YFe2GeP [I4mm], +2.4% uniaxial strain parallel to [110] by r2SCAN meta-GGA -> a-axis lattice constant 3.941 Å, unit-cell edge length c 9.573 Å, D_calc 6.798 g/cc, average nearest-neighbor distance 2.385 Å, shortest Y–X distance (X in the first shell) 3.022 Å, maximum first-shell Y–neighbour separation r_max 3.941 Å
BaLaCuS2Se [Cmcm], +3% biaxial strain in the (100) plane by r2SCAN meta-GGA -> a-axis lattice constant 4.135 Å, lattice parameter b 14.19 Å, unit-cell edge length c 11.45 Å, D_calc 4.776 g/cc, average nearest-neighbor distance 2.616 Å, shortest La–X distance (X in the first shell) 2.895 Å
Li3NbS2Se2 [Cmm2], +1.6% (100) biaxial strain by HSE06 hybrid DFT -> a-axis lattice constant 8.394 Å, lattice parameter b 9.135 Å, unit-cell edge length c 6.279 Å, D_calc 2.316 g/cc, average nearest-neighbor distance 2.387 Å, shortest Nb–X distance (X in the first shell) 2.262 Å
Ag3AuHg2O8 [P-1], +1% uniaxial strain along [100] by HSE06 hybrid DFT -> a-axis lattice constant 6.043 Å, lattice parameter b 5.977 Å, unit-cell edge length c 6.555 Å, D_calc 9.601 g/cc, average nearest-neighbor distance 2.049 Å, shortest Hg–X distance (X in the first shell) 2.453 Å
TiWO5 [Pmc21], -0.75% uniaxial strain parallel to [100] by DFT (PBEsol) -> a-axis lattice constant 3.355 Å, lattice parameter b 11.81 Å, unit-cell edge length c 5.583 Å, D_calc 4.679 g/cc, average nearest-neighbor distance 1.791 Å, shortest O–X distance (X in the first shell) 1.722 Å
Pb4SSe2Te [F222], +1.5% (110) biaxial strain by r2SCAN meta-GGA -> a-axis lattice constant 8.958 Å, lattice parameter b 8.729 Å, unit-cell edge length c 12.63 Å, D_calc 7.712 g/cc, average nearest-neighbor distance 3.069 Å, shortest S–X distance (X in the first shell) 3.045 Å
K2TaBr6 [Fm-3m] by r2SCAN meta-GGA -> a-axis lattice constant 10.48 Å, D_calc 4.261 g/cc, average nearest-neighbor distance 2.814 Å, shortest K–X distance (X in the first shell) 3.706 Å, maximum first-shell K–neighbour separation r_max 3.706 Å
TlFeSe2 [C2/m], -2% uniaxial strain parallel to [010] by r2SCAN meta-GGA (remark: not the ground state; doubtful) -> a-axis lattice constant 12.05 Å, lattice parameter b 5.148 Å, unit-cell edge length c 7.104 Å, D_calc 7.129 g/cc, average nearest-neighbor distance 2.463 Å, shortest Tl–X distance (X in the first shell) 3.144 Å; vs measured: TlFeSe2 (C2/m): a = 11.968, b = 5.48, c = 7.095 Å (powder X-ray diffraction, on the paper's own axes)
MnFeS2 [P-4m2] by rev-vdW-DF2 (remark: doubtful) -> a-axis lattice constant 3.659 Å, unit-cell edge length c 5.072 Å, D_calc 4.276 g/cc, average nearest-neighbor distance 2.231 Å, shortest Fe–X distance (X in the first shell) 2.231 Å, maximum first-shell Fe–neighbour separation r_max 2.231 Å
GaAlSe3 [Cmc21], -1% uniaxial strain parallel to [001] by r2SCAN+D3(BJ) -> a-axis lattice constant 3.799 Å, lattice parameter b 19.71 Å, unit-cell edge length c 6.162 Å, D_calc 4.804 g/cc, average nearest-neighbor distance 2.400 Å, shortest Se–X distance (X in the first shell) 2.346 Å
Ru4RhNi [P3m1], pressurized to 5 GPa by r2SCAN meta-GGA -> a-axis lattice constant 2.669 Å, unit-cell edge length c 12.56 Å, D_calc 12.13 g/cc, average nearest-neighbor distance 2.573 Å, shortest Rh–X distance (X in the first shell) 2.633 Å, maximum first-shell Rh–neighbour separation r_max 2.682 Å
Rb2MgMnF6 [Fm-3m], treated as non-magnetic by r2SCAN meta-GGA -> a-axis lattice constant 8.092 Å, D_calc 4.565 g/cc, average nearest-neighbor distance 2.185 Å